NiAs-type CuSn, uniaxial ε_[0001] = -4.5%, ε$_⊥$ = 0 | DFT-LDA | D(E) averaged from about 0.2 eV below to about 0.2 eV above E$_F$: 0.288 states/eV per atom | mean carrier speed at the Fermi energy: 12.30 10⁵ m/s | uniaxial tensile stress (negative in compression): -11.27 GPa
NbZrSi$_2$ (space group Pmmm, orthorhombic) | DFT-LDA | D(E) averaged from about 0.2 eV below to about 0.2 eV above E$_F$: 0.562 states/eV per atom | mean carrier speed at the Fermi energy: 5.154 10⁵ m/s
Hg$_3$Sb (space group Pmmm, orthorhombic) | DFT (PBEsol) | D(E) averaged from about 0.2 eV below to about 0.2 eV above E$_F$: 0.405 states/eV per atom | mean carrier speed at the Fermi energy: 9.331 10⁵ m/s
Ni4Cd3Ge3 (space group P2/m), at 15 GPa | r2SCAN meta-GGA | D(E) averaged from about 0.2 eV below to about 0.2 eV above E$_F$: 0.296 states/eV per atom
VHfGe$_2$ (space group R$\bar{3}$m, rhombohedral), constrained to the HfTiGe$_2$ lattice | DFT (PBE) | D(E) averaged from about 0.2 eV below to about 0.2 eV above E$_F$: 0.725 states/eV per atom | mean carrier speed at the Fermi energy: 2.273 10⁵ m/s | spin polarization around the Fermi energy: 52.85 % | largest local spin magnetic moment μ$_{spin}$: 0.951 Bohr magnetons | intraband plasma frequency ω$_p$ (isotropic average): 2.804 eV | ħω_p,ab: 2.788 eV
Ti$_7$Hf$_2$ (space group Amm2, orthorhombic), uniaxial [100] strain of +3% | WC | D(E) averaged from about 0.2 eV below to about 0.2 eV above E$_F$: 0.943 states/eV per atom
TiMoN2 (space group P-6m2), -1.5% biaxial strain in the (0001) plane | DFT (PBEsol) | D(E) averaged from about 0.2 eV below to about 0.2 eV above E$_F$: 0.541 states/eV per atom | energy relative to the unstrained structure: 5.956 meV atom⁻¹ | mean in-plane stress (negative in compression): -6.275 GPa
Ti$_2$P$_4$S (space group P$\bar{6}$m2, hexagonal) | DFT-LDA | D(E) averaged from about 0.2 eV below to about 0.2 eV above E$_F$: 0.677 states/eV per atom
NbTaSe$_2$Te$_2$ (space group P3m1, trigonal) | DFT-LDA | D(E) averaged from about 0.2 eV below to about 0.2 eV above E$_F$: 0.946 states/eV per atom
Pb$_2$Fe$_3$Mn$_3$ (space group P$\bar{6}$m2, hexagonal), constrained to the Mn$_3$Fe$_3$Sn$_2$ lattice | DFT-LDA | D(E) averaged from about 0.2 eV below to about 0.2 eV above E$_F$: 0.864 states/eV per atom | spin polarization around the Fermi energy: 33.79 % | largest local spin magnetic moment μ$_{spin}$: 1.731 Bohr magnetons
AuInSb$_2$ (space group P$\bar{4}$m2, tetragonal) | DFT (PBE) | D(E) averaged from about 0.2 eV below to about 0.2 eV above E$_F$: 0.631 states/eV per atom | mean carrier speed at the Fermi energy: 5.517 10⁵ m/s
cubic chromium(III) nitride | LAK (remark: not the ground state) | D(E) averaged from about 0.2 eV below to about 0.2 eV above E$_F$: 0.393 states/eV per atom | spin polarization around the Fermi energy: 74.61 % | largest local spin magnetic moment μ$_{spin}$: 2.788 Bohr magnetons; vs experimental value: ordered moment = 2.4 μB (for Cr, in the orthorhombic phase below the Néel point, by neutron diffraction)
MnCo$_2$Fe$_3$ (space group P4/mmm, tetragonal) | DFT (PBEsol) | D(E) averaged from about 0.2 eV below to about 0.2 eV above E$_F$: 0.937 states/eV per atom | spin polarization around the Fermi energy: 3.19 % | largest local spin magnetic moment μ$_{spin}$: 2.722 Bohr magnetons
TaTiC$_2$ (space group Pmmn, orthorhombic), uniaxial [100] strain of +0.8% | WC | D(E) averaged from about 0.2 eV below to about 0.2 eV above E$_F$: 0.304 states/eV per atom
In$_2$BAsBi$_2$ (space group P3m1, trigonal), external pressure of 2 GPa | PW91 | D(E) averaged from about 0.2 eV below to about 0.2 eV above E$_F$: 0.183 states/eV per atom
1T-platinum(IV) selenide, uniaxial [0001] strain of +2% | DFT-LDA | D(E) averaged from about 0.2 eV below to about 0.2 eV above E$_F$: 0.252 states/eV per atom | mean carrier speed at the Fermi energy: 4.726 10⁵ m/s | energy relative to the unstrained structure: 0.956 meV atom⁻¹ | uniaxial tensile stress (negative in compression): 0.976 GPa
CuSe (space group P4/nmm) | rev-vdW-DF2 | D(E) averaged from about 0.2 eV below to about 0.2 eV above E$_F$: 0.698 states/eV per atom | mean carrier speed at the Fermi energy: 4.438 10⁵ m/s | intraband plasma frequency ω$_p$ (isotropic average): 4.860 eV | ħω_p,ab: 4.994 eV | c-axis unscreened plasma energy: 4.582 eV | direction-averaged ρλ: 10.63 10⁻¹⁶ Ω m²
In$_2$Pd (space group Immm, orthorhombic) | DFT (PBEsol) | D(E) averaged from about 0.2 eV below to about 0.2 eV above E$_F$: 0.231 states/eV per atom | mean carrier speed at the Fermi energy: 11.32 10⁵ m/s
Cr2SbTe (space group P-6m2) | DFT (PBEsol) | D(E) averaged from about 0.2 eV below to about 0.2 eV above E$_F$: 0.627 states/eV per atom | mean carrier speed at the Fermi energy: 3.900 10⁵ m/s | spin polarization around the Fermi energy: 27.11 % | largest local spin magnetic moment μ$_{spin}$: 2.888 Bohr magnetons
TiCuLa$_2$O$_6$ (space group P4/mmm, tetragonal), external pressure of 6 GPa | PBE+U | D(E) averaged from about 0.2 eV below to about 0.2 eV above E$_F$: 0.117 states/eV per atom
hexagonal manganese monoantimonide | DFT (PBE) | D(E) averaged from about 0.2 eV below to about 0.2 eV above E$_F$: 0.590 states/eV per atom | spin polarization around the Fermi energy: -4.89 % | largest local spin magnetic moment μ$_{spin}$: 3.257 Bohr magnetons; vs experimental value: ordered moment = 3.3 μB (NiAs type, powder, for Mn, 293 K, magnetic form factor extrapolated to zero scattering vector, neutron diffraction)
O3-TiNaO$_2$ | DFT (PBEsol) | D(E) averaged from about 0.2 eV below to about 0.2 eV above E$_F$: 0.479 states/eV per atom | mean carrier speed at the Fermi energy: 3.239 10⁵ m/s
RuTiSr$_2$O$_6$ (space group I4/m, tetragonal) | DFT (PBEsol) (remark: doubtful: the cells may be in different spin or electronic states, so their differences needn't come from the stated change) | D(E) averaged from about 0.2 eV below to about 0.2 eV above E$_F$: 0.547 states/eV per atom
ZrHf$_3$N$_2$ (space group Amm2, orthorhombic) | AM05 | D(E) averaged from about 0.2 eV below to about 0.2 eV above E$_F$: 0.433 states/eV per atom